At the HSE06 level, CaGeMg [F$\bar{4}$3m, cubic] shows a theoretical minimum direct energy gap of 1.735 eV and a hole effective mass m$_{h}$* harmonically averaged over directions of 0.865 m_0.

At the LDA level, N$_{2}$OZr$_{2}$ [I4/mmm, tetragonal] shows an atomic volume of 17.2 Å³ per atom.

At the PBEsol+D3(BJ)-ATM level, tetradymite-type Sb$_{2}$SeTe$_{2}$ [R$\bar{3}$m, rhombohedral] (at p = 4 GPa) (remark: without LO-TO splitting) shows a highest phonon wavenumber at q = 0 (without LO–TO splitting) of 191 cm^-1. Measurements on Sb2SeTe2 (rhombohedral tetradymite-type, R-3m) at ambient pressure find a highest zone-centre phonon of 168 cm⁻¹ (300 K, polarised micro-Raman).

At the LDA level, Au$_{2}$Ti [I4/mmm, tetragonal] (+2.4% [100] uniaxial strain) shows an atomic volume of 16.1 Å³ per atom. Measurements on unstrained Au2Ti (I4/mmm) find a volume of 16.74 Å³/atom (diffraction).

According to HSE06, Ti2HfMoC4 [P2/m] has a theoretical band gap E$_{g}$ of 0.00 eV.

According to PBEsol, S$_{3}$SeSn$_{2}$ [Ima2, orthorhombic] has a wavenumber of the lowest-lying optical phonon at the Brillouin zone centre (negative if imaginary) of 52.96 cm^-1, an isotropic average of the lattice thermal conductivity tensor at 300 K of 4.783 W/m-K and a mean phonon thermal conductivity κ$_{ph}$ at 300 K, excluding phonon-isotope scattering of 4.847 W/m-K.

According to r2SCAN, CCdTi$_{2}$ [R3m, rhombohedral] (remark: without LO-TO splitting) has a highest phonon wavenumber at q = 0 (without LO–TO splitting) of 639 cm^-1.

At the LDA level, Mo3AsP2 [R32] shows a ΔH$_{f}$ of -0.61 eV per atom.

According to LAK, Ir$_{2}$Nb$_{5}$Ta [P$\bar{4}$m2, tetragonal] has a density of states within about 0.2 eV of the Fermi energy of 0.451 states/eV per atom.

According to PBEsol+D3(BJ), CaMgO$_{4}$Sr$_{2}$ [I$\bar{4}$m2, tetragonal] has an average electron effective mass of 0.34 m_0.

At the HSE06 level, CoNbTa [Fmmm, orthorhombic] shows a density of states within about 0.2 eV of the Fermi energy of 0.605 states/eV per atom.

According to MACE-MPA-0 (machine-learned potential), O$_{8}$Pd$_{4}$Sr [R$\bar{3}$m, rhombohedral] has an atomic volume of 15.6 Å³ per atom.

At the HSE06 level, Ag$_{3}$CaGa$_{2}$ [Cmmm, orthorhombic] (ε$_{biax}$ = +2% in the (001) plane) shows a theoretical band gap E$_{g}$ of 0.00 eV.

At the PBEsol level, InAl4N5 [R3m] shows an atomic volume of 11.4 Å³ per atom.

According to LDA, 8H-zinc sulfide (ε$_{biax}$ = -2.4% in the (10$\bar{1}$0) plane) has a theoretical minimum direct energy gap of 1.892 eV. In the lab, unstrained ZnS (8H, P63mc) shows a band gap of 3.83 eV.

According to PBEsol, PbSSnTe [P2$_{1}$/m, monoclinic] has a ΔH$_{f}$ of -0.41 eV per atom.